Calculated properties

compound; space group; case; expt.; functional; result
In₂GaSe₃; P1, #1; tin at the gallium position (site 2 of 2), 1 in 6; -; r2SCAN+D3(BJ); "a-axis lattice constant 6.837 Å; cell length b 6.836 Å; c-axis lattice parameter 8.688 Å; average nearest-neighbor distance at the 4-coordinate dopant site 2.730 Å; lattice volume change on a per-atom basis 1.350 %"
Hf₄AlN₃; P6₃/mmc, #194; carbon at the nitrogen position (site 1 of 2), 5.56% C; -; DFT (PBEsol); "a-axis lattice constant 3.168 Å; c-axis lattice parameter 24.62 Å; average nearest-neighbor distance at the 6-coordinate dopant site 2.224 Å; lattice volume change on a per-atom basis 0.328 %"
Hf₃ZrO₈; P2/m, #10; -; -; DFT (PBEsol); "a-axis lattice constant 4.822 Å; cell length b 3.209 Å; c-axis lattice parameter 9.644 Å"
HfTiNbN₃; Imm2, #44; -; -; DFT (PBEsol); "a-axis lattice constant 3.087 Å; cell length b 4.363 Å; c-axis lattice parameter 9.325 Å; density ρ 9.552 g/cm³; mean nearest-neighbor separation 2.158 Å; minimum nearest-neighbour distance 2.117 Å"
In₂Al₂Se₃Te₃; -; two-dimensional crystal; -; DFT (PBE); "a-axis lattice constant 3.981 Å; cell length b 7.103 Å; distance between the outermost atomic planes 7.077 Å"
TlBiTe2; R-3m; Cd substituting for Tl, 1 in 7; -; DFT (PBE); "a-axis lattice constant 4.599 Å; c-axis lattice parameter 23.48 Å; average nearest-neighbor distance at the 6-coordinate dopant site 3.287 Å; lattice volume change on a per-atom basis -2.179 %"
MoVS₂Se₂; P3m1, #156; -; -; PBE+D3(BJ); "a-axis lattice constant 3.213 Å; c-axis lattice parameter 12.15 Å"
δ-WN; P-6m2; Mo substituting for W, 1 in 18; -; DFT (PBE); "a-axis lattice constant 2.871 Å; c-axis lattice parameter 2.899 Å; average nearest-neighbor distance at the 6-coordinate dopant site 2.238 Å; lattice volume change on a per-atom basis -0.028 %"
MgH₂O₂; -; two-dimensional crystal; -; DFT (PBEsol); "a-axis lattice constant 3.137 Å; distance between the outermost atomic planes 3.996 Å"
Cr3S4-type Co₃Se₄; -; -; "a = 12.1, b = 3.57, c = 6.18 Å (powder, diffraction, on the paper's own axes); Co3Se4 (bornhardtite, Fd-3m): density = 6.17 g/cm³"; DFT (PBEsol); "a-axis lattice constant 11.53 Å; cell length b 3.518 Å; c-axis lattice parameter 6.051 Å; density ρ 7.643 g/cm³; mean nearest-neighbor separation 2.344 Å; lattice parameter β (conventional cell) 119.3 °"
ZrTaB₄; P6/mmm, #191; -; -; DFT (PBEsol); "a-axis lattice constant 3.118 Å; c-axis lattice parameter 6.773 Å"
Au₂InSnBi₂; R3m, #160; -; -; DFT (PBEsol); "a-axis lattice constant 4.719 Å; c-axis lattice parameter 24.44 Å"
ZrTaAlC; P-3m1; Pb substituting for Al, 25% Pb; -; DFT (PBE); "a-axis lattice constant 3.236 Å; c-axis lattice parameter 14.36 Å; average nearest-neighbor distance at the 12-coordinate dopant site 3.181 Å; lattice volume change on a per-atom basis 2.546 %"
Ta₃VZr₄C₄N₄; P3m1, #156; -; -; DFT (PBEsol); "a-axis lattice constant 6.080 Å; c-axis lattice parameter 5.724 Å"
Sn₄As₃P; Pm-3m, #221; -; -; DFT (PBEsol); a-axis lattice constant 5.673 Å
CdBiS2Br; C2/m; As substituting for S (4-fold site), 1 in 12; -; DFT (PBE); "a-axis lattice constant 13.31 Å; cell length b 4.073 Å; c-axis lattice parameter 9.743 Å; average nearest-neighbor distance at the 4-coordinate dopant site 2.758 Å; lattice volume change on a per-atom basis 1.163 %"
β-PbO; Pbcm; In substituting for Pb, 1 in 16; -; rVV10; "a-axis lattice constant 5.906 Å; cell length b 5.583 Å; c-axis lattice parameter 4.824 Å; average nearest-neighbor distance at the 4-coordinate dopant site 2.270 Å; lattice volume change on a per-atom basis -0.481 %"
pyrite-type OsSe₂; -; -; a = 5.93 Å (C2 (pyrite type)); r2SCAN meta-GGA; a-axis lattice constant 5.980 Å
double perovskite Sr₂CaTeO₆; -; nitrogen at the oxygen position (site 3 of 3), 4.17% N; -; DFT (PBEsol); "a-axis lattice constant 5.792 Å; cell length b 5.872 Å; c-axis lattice parameter 10.05 Å; average distance from the impurity site to its closest neighbour 1.979 Å; lattice volume change on a per-atom basis 0.591 %"
CrTaC₂; R-3m, #166; -; -; DFT (PBEsol); "a-axis lattice constant 3.073 Å; c-axis lattice parameter 14.31 Å; density ρ 10.94 g/cm³; mean nearest-neighbor separation 2.115 Å; minimum nearest-neighbour distance 2.090 Å"
Zr₂InC MAX phase; P6₃/mmc, #194; aluminum at the indium position, 12.5% Al; -; DFT (PBEsol); "a-axis lattice constant 3.326 Å; c-axis lattice parameter 14.88 Å; average nearest-neighbor distance at the 12-coordinate dopant site 3.222 Å; lattice volume change on a per-atom basis -0.652 %"
ZrTaNbVC₄; R3m, #160; -; -; DFT (PBEsol); "a-axis lattice constant 3.135 Å; c-axis lattice parameter 30.51 Å; density ρ 8.901 g/cm³; mean nearest-neighbor separation 2.191 Å; average distance from Zr to its 6 nearest neighbors 2.286 Å"
HfTiO₄; Pmn2₁, #31; -; -; DFT (PBEsol); "a-axis lattice constant 3.891 Å; cell length b 6.222 Å; c-axis lattice parameter 9.234 Å"
MgSnO₃; R3m, #160; aluminum at the tin position, under +2% of biaxial strain in the (0001) plane (on the ordered crystal's own axes), 1 in 7; -; rev-vdW-DF2; "a-axis lattice constant 3.333 Å; c-axis lattice parameter 21.60 Å; average nearest-neighbor distance at the 6-coordinate dopant site 2.044 Å; lattice volume change on a per-atom basis -2.203 %"